Computed values

According to DFT (r2SCAN), HfTiNi4 (F-43m) has a mean atomic volume of 13 Å3/atom.

At the DFT (r2SCAN) level, Rb2MgH2F2 (I4/mmm, tetragonal) shows an energy separation ΔE to the next valence band of 2.26 eV.

According to r2SCAN+rVV10, C4H4Li2O6 (C2) has a mean atomic volume of 9 Å3/atom. Measurements on C4H4Li2O6 (C2) find a volume of 9.17 Å³/atom (120 K, diffraction).

At the r2SCAN+rVV10 level, K3Ce2PuTe6 (C2/m) shows an energy separation to the next valence band of the same spin of 0.00 eV and an absolute VBM↑–VBM↓ separation of 0.83 eV.

According to DFT (r2SCAN), TiNb2Ge6 (C222, orthorhombic) has a DOS at the Fermi level of 0.23 per eV per atom.

According to DFT (r2SCAN), Y2ZnSi2 (C2/m) has a ħω_p of 2.94 eV, an rms Fermi velocity ⟨v_F²⟩^(1/2) of 3.43 ×10⁵ m/s, a ρ_0 × λ of 22.0 ×10⁻¹⁶ Ω m², a minimum unscreened plasma frequency of 2.82 eV, a max. plasma freq. of 3.07 eV and a resistivity scaling figure of merit ρλ for the best axis of 19.9 ×10⁻¹⁶ Ω m².

At the DFT (r2SCAN) level, PbMgO3 (R3c, rhombohedral) shows an average electron effective mass of 0.32 m_0.

According to hybrid DFT (HSE06), RbPO3 (rubidium metaphosphate) (Cmcm, orthorhombic) has a calculated smallest direct gap of 6.36 eV and a calculated band gap in the presence of spin-orbit coupling of 6.36 eV.

According to hybrid DFT (HSE06), C16H13IN2S (P-1) has a calculated band gap of 3.5 eV.

At the DFT (r2SCAN) level, La3Pd3Pt (Imm2, orthorhombic) shows a shear modulus μ of 18.5 GPa, an E of 51.5 GPa, a transverse contraction ratio of 0.39, a density of 9.04 g/cm³, a bulk modulus of 79.7 GPa and an A^U of 0.41.

According to r2SCAN shifted to the HSE06 gap+SOC, LuPoBr (Pmmn, orthorhombic) has a refractive index n (λ → ∞) of 2.61, a high-frequency dielectric constant of 6.83, a refractive index n (λ = 589 nm) of 3.27, an optical anisotropy Δn in the long-wavelength limit of 0.501, a birefringence Δn at 589 nm of 1.226 and a threshold energy for direct absorption of 1 per micrometer of 2.03 eV.

At the DFT (r2SCAN) level, LaAg4In2 (I4/mmm, tetragonal) shows a number of electrons in occupied 5s states per In atom of 1.2, an E_F-referenced center of mass of the occupied In 5s partial DOS of -6.32 eV, a number of electrons in occupied 5p states per In atom of 2.5 and an E_F-referenced center of mass of the occupied In 5p partial DOS of -3.22 eV.